Simulation summary

Formula, Symmetry, System, Theory, Remark, Result, measured
FeCo6Ga3, P21/m, -, HSE06, doubtful: it includes the strain energy of another functional's geometry, formation enthalpy -0.22 eV per atom, -
VSnO4, Pmc21, -, PBEsol, -, largest local spin magnetic moment μ_spin 0.851 Bohr magnetons, -
CaMgAsO4F, C2/c, -, B3LYP, -, computed min. direct gap 6.508 eV, -
Mg2GaN, R-3m, -, PET-OMat-S (machine-learned potential), -, polycrystalline shear modulus in the Voigt-Reuss-Hill approximation 34.90 GPa; E_VRH 88.10 GPa; elastic stiffness c11 160.3 GPa; elastic stiffness c12 42.61 GPa; elastic stiffness c13 17.43 GPa; elastic stiffness c33 101.2 GPa, -
SrMg2Hg2, I4/mmm, +2.4% equibiaxial strain in (100), MACE-MPA-0 (machine-learned potential), -, strain energy 1.128 meV atom⁻¹; average of the two in-plane principal stresses (tension taken as positive) 0.248 GPa, -
YLuCu2Te4, P2/m, -, HSE06, -, computed min. direct gap 1.254 eV; median energy of optical excitations 4.091 eV, -
Cs2UO2Cl4, C2/m, -, r²SCAN, -, a 12.01 Å; b-axis lattice constant 7.718 Å; c-axis length 5.877 Å; D_calc 4.207 g/cm3; ⟨d_NN⟩ 2.516 Å; conventional unit cell angle β 101.0 degrees, "a = 11.829, b = 7.648, c = 5.781 Å (single crystal, 100 K, single-crystal X-ray diffraction, on the paper's own axes)"
C10H4Br2N4S4, P21/c, 4 GPa, LDA, -, electron band mass 1.49 m_e, -